| compound | space group | case | functional | result | experiment |
|---|---|---|---|---|---|
| YbHg | Pm-3m | - | r2SCAN meta-GGA | lattice constant a 3.702 Å | a = 3.731 Å (diffraction) |
| Ni3 Tl2 Y1 | Cmmm | - | r2SCAN meta-GGA | lattice constant a 5.807 Å; lattice constant b 8.852 Å; lattice constant c 4.171 Å; density 10.44 g/cm³; mean distance to the nearest neighbour 2.626 Å; mean distance from Tl to its 8 nearest neighbours 2.746 Å | - |
| B6 V2 W1 | P6/mmm | - | r2SCAN meta-GGA | lattice constant a 5.228 Å; lattice constant c 3.092 Å | - |
| Cu4 Ga1 Pt1 | P-3m1 | - | r2SCAN meta-GGA | lattice constant a 4.164 Å; lattice constant c 5.064 Å; density 11.33 g/cm³; mean distance to the nearest neighbour 2.482 Å; shortest distance between two atoms 2.457 Å | - |
| Hf1 Ni2 Si2 | I4/mmm | Fe dopant on a Si site (Fe_{Si}), 1-in-10 replacement | r2SCAN meta-GGA | lattice constant a 3.719 Å; lattice constant c 9.692 Å; mean distance from the doped site to its 5 nearest neighbours 2.295 Å; change in volume per atom 0.449 % | - |
| Pb2O3 | P21/c | - | r2SCAN meta-GGA | lattice constant a 7.601 Å; lattice constant b 5.673 Å; lattice constant c 7.877 Å; density 9.824 g/cm³; mean distance to the nearest neighbour 2.182 Å; β of the conventional cell 113.0 ° | density = 10.05 g/cm³ (298 K) |
| Cr4VTe8 | P-3m1 | Sb substituting for Te (4-fold site), 1 in 16 | DFT (PBEsol) | lattice constant a 7.722 Å; lattice constant c 5.897 Å; mean distance from the doped site to its 4 nearest neighbours 2.727 Å; change in volume per atom -0.692 % | - |
| Ti3Pt | Pm-3n | W substituting for Pt, 1 in 8 | r2SCAN meta-GGA | lattice constant a 5.031 Å; mean distance from the doped site to its 12 nearest neighbours 2.816 Å; change in volume per atom 0.525 % | - |
| rock-salt ZnO | Fm-3m | N substituting for O, 25% N | r2SCAN meta-GGA | lattice constant a 4.273 Å; mean distance from the doped site to its 6 nearest neighbours 2.136 Å; change in volume per atom -0.400 % | - |
| Al4 Cu1 | I4/mmm | - | r2SCAN meta-GGA | lattice constant a 2.811 Å; lattice constant c 18.69 Å; density 3.856 g/cm³; mean distance to the nearest neighbour 2.679 Å; shortest distance between two atoms 2.591 Å | - |
| Dy1 Ni2 Si2 | I4/mmm | - | DFT (PBEsol) | lattice constant a 3.925 Å; lattice constant c 9.412 Å; density 7.697 g/cm³; mean distance to the nearest neighbour 2.427 Å; shortest distance between two atoms 2.278 Å | - |
| Cd2 S3 Se1 Zn2 | R3m | Sb dopant on a Cd site (Sb_{Cd}) (site 1 of 2), 1-in-8 replacement | r2SCAN meta-GGA | lattice constant a 4.013 Å; lattice constant c 40.53 Å; change in volume per atom 1.446 % | - |
| Mg1 Sb4 Te7 | P-3m1 | Pb dopant on a Sb site (Pb_{Sb}) (site 2 of 2), 1-in-12 replacement | r²SCAN+D3(BJ) | lattice constant a 4.277 Å; lattice constant c 23.98 Å; mean distance from the doped site to its 6 nearest neighbours 3.193 Å; change in volume per atom -0.170 % | - |
| Sr2SnO4 | P42/ncm | Ce substituting for Sr, 1 in 8 | DFT (PBEsol) | lattice constant a 5.855 Å; lattice constant c 12.33 Å; mean distance from the doped site to its 7 nearest neighbours 2.525 Å; change in volume per atom 2.132 % | - |
| Al3 As1 Sb2 | I-4m2 | Te dopant on an As site (Te_{As}), 1-in-9 replacement | r2SCAN meta-GGA | lattice constant a 4.272 Å; lattice constant c 18.03 Å; mean distance from the doped site to its 4 nearest neighbours 2.759 Å; change in volume per atom 0.990 % | - |
| Ga1 Nb1 | I4_1/amd | - | r2SCAN meta-GGA | lattice constant a 3.654 Å; lattice constant c 19.80 Å; density 8.172 g/cm³; mean distance to the nearest neighbour 2.529 Å; shortest distance between two atoms 2.428 Å | - |
| tristrontium dibismuthide | R-3 | Sb dopant on a Bi site (Sb_{Bi}), 1-in-12 replacement | r2SCAN meta-GGA | lattice constant a 9.922 Å; lattice constant c 21.29 Å; mean distance from the doped site to its 8 nearest neighbours 3.485 Å; change in volume per atom -0.412 % | - |
| Ag1 Bi1 Sr1 | F-43m | - | r2SCAN meta-GGA | lattice constant a 7.158 Å; density 7.326 g/cm³; mean distance to the nearest neighbour 3.099 Å; shortest distance between two atoms 3.099 Å | - |
| Au2 Mn1 Nb1 | P4/mmm | - | DFT (PBEsol) | lattice constant a 2.839 Å; lattice constant c 7.996 Å | - |
| alpha-uranium oxide tetrafluoride | - | H dopant on a F site (H_{F}) (site 3 of 3), 1-in-24 replacement | DFT (PBEsol) | lattice constant a 13.17 Å; lattice constant c 5.760 Å; mean distance from the doped site to its 2 nearest neighbours 2.194 Å; change in volume per atom -1.480 % | - |
| Ca1 Cu1 Pd1 Zn1 | R3m | - | r2SCAN meta-GGA | lattice constant a 4.288 Å; lattice constant c 14.68 Å | - |
| BiSF | Pnma | - | r²SCAN+D3(BJ) | lattice constant a 6.699 Å; lattice constant b 3.913 Å; lattice constant c 8.564 Å | - |
| Mg1 Pb4 S4 Se1 | Cm | - | r2SCAN meta-GGA | lattice constant a 7.167 Å; lattice constant b 4.137 Å; lattice constant c 17.31 Å | - |
| Ge8 Nb1 Ti3 | C222 | - | r2SCAN meta-GGA | lattice constant a 8.638 Å; lattice constant b 8.773 Å; lattice constant c 5.037 Å | - |
| Ca2 Cu4 Ge4 Y1 | C2/m | - | r2SCAN meta-GGA | lattice constant a 7.904 Å; lattice constant b 13.84 Å; lattice constant c 4.234 Å | - |
| Cu2 Se3 Si1 Te1 Zn1 | Cm | - | r2SCAN meta-GGA | lattice constant a 8.016 Å; lattice constant b 7.939 Å; lattice constant c 6.885 Å; density 5.412 g/cm³; mean distance to the nearest neighbour 2.386 Å; mean distance from Si to its 4 nearest neighbours 2.372 Å | - |
| Zr4NiGa | I422 | Mn substituting for Ni, 1 in 4 | DFT (PBEsol) | lattice constant a 6.649 Å; lattice constant c 5.082 Å; mean distance from the doped site to its 10 nearest neighbours 2.755 Å; change in volume per atom 0.367 % | - |
| Se1 Ti3 | Cmcm | - | r2SCAN meta-GGA | lattice constant a 3.410 Å; lattice constant b 9.532 Å; lattice constant c 8.016 Å; density 5.674 g/cm³; mean distance to the nearest neighbour 2.589 Å; shortest distance between two atoms 2.566 Å | - |
| ceria (cerium(IV) oxide) | Fm-3m | W dopant on a Ce site (W_{Ce}), 1-in-16 replacement | DFT (PBEsol) | lattice constant a 5.372 Å; mean distance from the doped site to its 8 nearest neighbours 2.127 Å; change in volume per atom -1.457 % | - |
| Al1 In1 P1 Sb1 | Cc | Te dopant on a Sb site (Te_{Sb}), 1-in-8 replacement | r2SCAN meta-GGA | lattice constant a 8.588 Å; lattice constant b 8.544 Å; lattice constant c 7.257 Å; mean distance from the doped site to its 4 nearest neighbours 2.838 Å; change in volume per atom 0.724 % | - |
| Br6 Na3 V1 | C2 | - | r2SCAN meta-GGA | lattice constant a 7.182 Å; lattice constant b 12.14 Å; lattice constant c 7.102 Å; density 3.428 g/cm³; mean distance to the nearest neighbour 2.674 Å; β of the conventional cell 110.3 ° | - |
| dicalcium cuprate | Immm | Ga dopant on a Cu site (Ga_{Cu}), 1-in-5 replacement | r2SCAN meta-GGA | lattice constant a 3.240 Å; lattice constant b 3.807 Å; lattice constant c 12.20 Å; mean distance from the doped site to its 4 nearest neighbours 1.886 Å; change in volume per atom 1.170 % | - |